Computed values

Formula  Symmetry  Case  Theory  Remark  Result  experiment
tetragonal AlPS$_2$Se$_2$  #81  neutral V$_\text{P}$, 24-atom supercell, referenced to the pure elements  PBEsol+D3  doubtful: it includes the strain energy of another functional's geometry  formation energy E$_f$ 3.9 eV  -
HfZr2N3  P-3m1  (10-10) surface, 5.5 Å film  PBE  -  average DOS within approximately ±0.2 eV of the Fermi level 0.477 states/eV per atom  -
rhombohedral NbSiC$_2$  #160  (11$\bar{2}$0) surface plane, film thickness 4.8 Å  PBEsol  -  E$_{vac}$ − E$_F$ 4.3 eV  -
trigonal In$_3$NPAs  #156  -  PBEsol  -  volume per atom 23 Å3/atom  -
AlB2-type magnesium diboride  #191  -  PBE  -  average DOS within approximately ±0.2 eV of the Fermi level 0.235 states/eV per atom; average Fermi velocity 8.327 10⁵ m/s  -
tetragonal PtCuAl$_4$  #97  neutral Al$_\text{Pt}$, 24-atom supercell  LAK  -  average DOS within approximately ±0.4 eV of the Fermi level 0.336 states/eV per atom  -
monoclinic SnGe$_3$Si$_2$N$_8$  #6  neutral V$_\text{N}$ (site 1 of 8), 28-atom supercell  r²SCAN  -  avg. 1NN radial relaxation around the defect (+ outward, − inward) -0.123 angstrom; largest host-atom relaxation distance 0.608 angstrom  -
trigonal VTeSe  #156  sheet, N = 2 layers  PBE+D3(BJ)  -  avg. NN distance r$_{NN}$ 2.546 angstrom; separation of the outermost nuclei along the surface normal 9.577 angstrom; mean layer spacing 6.263 angstrom  -
trigonal CdZnSSe  #156  neutral V$_\text{S}$, 36-atom supercell, referenced to the pure elements  PBE  -  formation energy E$_f$ 2.7 eV  -
orthorhombic Mg$_3$SbAs  #67  -  PBEsol  -  Hill shear modulus 24.33 GPa; isotropic Young's modulus in the Voigt–Reuss–Hill (VRH) scheme 61.86 GPa; Γ-point frequency of the computational cell's topmost phonon branch 326.7 1/cm; ν (Hill average) 0.271; polycrystalline P-wave velocity 4.736 km/s; transverse wave speed c$_T$ in a polycrystalline solid 2.653 km/s  -
cubic Sr$_2$MgReO$_6$  #225  -  r²SCAN  -  largest single-site spin moment (m$_{max}$) 0.475 μB  -
titanium(IV) oxide-B  -  (001) surface plane, film thickness 12.7 Å  HSE03  -  calculated band gap E$_g$ 3.8 eV  TiO2 (TiO2 (B), C2/m): band gap 3.0 eV (n-type)
orthorhombic molybdenum hemicarbide  -  -  PBEsol  -  a-axis length 4.706 angstrom; lattice parameter b 6.016 angstrom; unit-cell parameter c 5.179 angstrom  a = 4.733, b = 6.029, c = 5.205 Å (orthorhombic beta phase, 300 K, Pbcn setting, powder XRD, on the paper's own axes)
trigonal trimagnesium diphosphide  #164  (11$\bar{2}$0) surface plane, film thickness 12.4 Å  PET-OMAD-S (machine-learned potential)  -  surface energy 0.9 J m-2  -
tetragonal NaAgF$_2$  #123  -  PBE+D3(BJ)  doubtful: it includes the strain energy of another functional's geometry  mixing energy relative to AgF and NaF in the Fm$\bar{3}$m structure 27.85 meV per atom  -
trigonal Si$_2$GeSn  #156  -  r²SCAN  -  average DOS within approximately ±0.4 eV of the Fermi level 0.080 states/eV per atom  -
tetragonal LaRhSi$_3$  #107  (100) surface plane, film thickness 4.2 Å  r²SCAN  -  E$_{vac}$ − E$_F$ 4.1 eV  -
trigonal Cs$_2$PdC$_2$  #164  Ga$_\text{C}$, 1 of 12 replaced  r2SCAN+D3(BJ)  doubtful: it includes the strain energy of another functional's geometry  ΔE$_{sub}$ 2.9 eV  -
rhombohedral diantimony tritelluride  #166  sheet, N = 2 layers  r2SCAN+rVV10  -  ionisation energy 4.7 eV  -
A15 Nb3Ge  Pm-3n  neutral C interstitial, 32-atom cell  PBEsol  -  largest host-atom relaxation distance 0.549 angstrom  -
tetragonal trisodium orthovanadate  #121  Ti$_\text{V}$, 1 of 4 replaced  PBE  -  ΔE$_{sub}$ 1.6 eV  -
monoclinic RbAuI$_3$  #12  -  PBEsol  -  E$_f$ -0.8 eV atom⁻¹  -
trigonal Hf$_3$SSe$_5$  #156  neutral V$_\text{Hf}$ (site 3 of 3), 63-atom supercell  PBE+D3(BJ)  -  avg. 1NN radial relaxation around the defect (+ outward, − inward) -0.043 angstrom; largest host-atom relaxation distance 0.070 angstrom  -
orthorhombic Cd$_3$SSe$_2$  #36  (110) surface plane, film thickness 12.7 Å  PBE  -  avg. NN distance r$_{NN}$ 2.583 angstrom; geometric slab thickness excluding atomic radii 12.30 angstrom; shortest interatomic distance d$_{min}$ 2.477 angstrom  -